Within r²SCANh, ramsdellite TiO₂ (No. 62) is found to have a calculated widest gap near the Fermi level of 3.817 eV and a calculated gap between filled and empty levels of 3.817 eV. In experiments on TiO2 (anatase, I41/amd), the band gap is 3.14 eV (powder, single-beam photoacoustic spectroscopy).
Within DFT-LDA, CeAu₄Zn₂ (No. 139) is found to have a density of states within about 0.4 eV of the Fermi level of 1.544 states/eV per atom, a spin polarisation near the Fermi level of 32.95 % and a largest spin moment on one atom of 0.439 μB.
Within DFT (PBEsol), Ba2AlBiO6 (Fm-3m) is found to have a bulk modulus of 141 GPa.
Within DFT (PBEsol), VMnGa(110) (No. 107) (t_film = 12.6 Å) is found to have a surface energy of 1.90 J/m2.